First-principles data

crystal, symmetry, system, functional, remark, theoretical band gap [eV], experiment
PbAuBr3, P21/c, -, DFT-HSE06, -, 3.5, -
Co1 O3 Rh1, R3̄, -, evGW0, -, 1.7, -
AcCo, Cmcm, no spin, DFT-PBE, -, 0.0, -
Au1 H5 Sr3, Cmcm, -, DFT-r2SCAN, -, 1.6, -
O7 Ta2 Ti1, I4̄m2, -, DFT-HSE06, -, 3.2, -
In1 Li3 Rb2 S4, P4₂22, -, DFT-r2SCAN, -, 3.3, -
BaBiO2Cl, Cmcm, -, DFT-HSE06, -, 4.3, "band gap 3.71 eV (powder, UV-vis diffuse reflectance)"
Rb2PdH6, Fm-3m, -, DFT-HSE06, -, 4.5, -
Ca2 Na2 O10 Ta3, I4/mmm, -, DFT-r2SCAN, -, 0.0, -
Ta2N2Se, P-3m1, -, DFT-HSE06, -, 0.0, -
I1 Na5 O6, C2/m, -, DFT-HSE06, -, 4.0, -
defect chalcopyrite CdGa2Te4, I-4, -, DFT-HSE06, -, 2.0, -
titanium monochloride (TiCl), R3̄m, -, r2SCAN+rVV10, -, 0.0, -
YPdPb, F-43m, -, r2SCAN+rVV10, -, 0.0, -
LaLuSe3, Cmcm, -, DFT-HSE06, -, 1.1, -
Ba1 Pt2, Fd3̄m, -, DFT-PBE, -, 0.0, -
KMgP, P4/nmm, -, DFT-HSE06, -, 2.6, -
Ba1 Ga1 Pt1, P2₁3, -, DFT-PBEsol, -, 0.0, -
Cl1 O4 Sb2 Sc1, P4/mmm, -, DFT-r2SCAN, -, 1.5, -
I1 La1 Te1, P2₁/c, -, DFT-r2SCAN, -, 2.0, -
Cd1 K1 P1, P4/nmm, -, DFT-r2SCAN, -, 1.0, -
Cd1 I1, C2/m, -, DD-r2SCANH with spin-orbit coupling, -, 3.2, -
Sc2CI2, R-3m, -, optB86b-vdW, -, 0.0, -
In5 Nd1 Rh1, P4/mmm, -, DFT-r2SCAN, 4f levels left out, 0.0, -